DFT results

TaS2 (R-3m), sheet, 1 layer by r²SCAN+D3(BJ) => cleavage energy E<sub>cl</sub> 0.44 J/m^2
Ga<sub>2</sub>In<sub>2</sub>As<sub>3</sub>Sb (R3m), Fe incorporated on the Ga sublattice (site 2 of 2), 1 in 8 by r²SCAN (remark: doubtful: the moment doesn't fit the electron count, so bands are partly filled on this k-mesh) => net spin magnetisation per cell 4.18 Bohr magnetons, highest spin magnetic moment among all atomic sites 3.401 Bohr magnetons
ZrS<sub>2</sub> (zirconium disulphide) (Pnma) by GGA-PBEsol (remark: doubtful: the gap is so narrow that the bands may be crossed or inverted) => calculated E<sub>g</sub> 0.05 eV; vs observed: ZrS2 (P-3m1): band gap = 1.82 eV
PtTe (R-3m) by GGA-PBE => mean density of states in a window of roughly ±0.4 eV centred on E<sub>F</sub> 0.468 states/eV per atom
WCrB8 (C2/m), neutral B vacancy (site 2 of 4), 30-atom cell, from the pure elements by GGA-PBEsol => defect formation enthalpy ΔH<sub>f</sub> 2.93 eV
MnFePdNi3Pt2 (Amm2) by GGA-PBE => mean density of states in a window of roughly ±0.4 eV centred on E<sub>F</sub> 0.818 states/eV per atom, spin polarization near E<sub>F</sub> -24.83 %, highest spin magnetic moment among all atomic sites 3.608 Bohr magnetons
Pt<sub>4</sub>Ti<sub>4</sub>SiGe<sub>3</sub> (P-43m) by GGA-PBEsol => mean atomic volume 17.1 A^3/atom
Zn<sub>4</sub>TeSe<sub>3</sub> (P-43m), Li incorporated on the Zn sublattice, 1 in 16 by GGA-PBEsol (remark: doubtful: it includes the strain energy of another functional's geometry) => substitutional energy -0.22 eV
Sc4In3N7 (C2/m), neutral In vacancy (site 2 of 2), 42-atom cell by GGA-PBEsol (remark: doubtful: the moment doesn't fit the electron count, so bands are partly filled on this k-mesh) => net spin magnetisation per cell 1.632 Bohr magnetons, highest spin magnetic moment among all atomic sites 0.198 Bohr magnetons
Zr2PtZn (P4mm) by MACE-MPA-0 (machine-learned potential) => mean atomic volume 18.7 A^3/atom
PbCO<sub>3</sub> (lead(II) carbonate), (010) slab, about 8 Å thick, with S for the outermost O by PW91 => electron affinity (EA) 3.21 eV
As<sub>2</sub>O<sub>3</sub> (arsenious oxide) (P2<sub>1</sub>/c) by PBE+D3(BJ) => unit-cell parameter a 10.78 angstrom, length of lattice vector b 4.563 angstrom, c-axis lattice parameter 13.34 angstrom, ρ 4.032 g/cm3, average nearest-neighbor distance 1.820 angstrom, angle β between the conventional lattice vectors a and c 96.39 degrees; vs observed: As2O3 (arsenolite, Fd-3m): density = 3.87 g/cm³ (298 K, X-ray density)
Ge<sub>4</sub>SnSiN<sub>8</sub> (Pm) by GGA-PBE => mean atomic volume 12.9 A^3/atom
orthorhombic strontium hafnium oxide (100) (Pnma), 5.8 Å film by vdW-DF-C09 => valence band maximum below the vacuum level 4.66 eV
orthorhombic germanium(II) selenide, 2D sheet, 1 layer by HSE06@PBE => valence band maximum below the vacuum level 4.75 eV; vs observed: GeSe (orthorhombic (GeS-type, Pnma)): ionisation energy = 5.47 eV (photoemission)
Ga<sub>2</sub>Al<sub>6</sub>Te<sub>3</sub>Se<sub>5</sub> (Pm) by r²SCAN+D3(BJ) (remark: doubtful) => average electron effective mass 0.47 m₀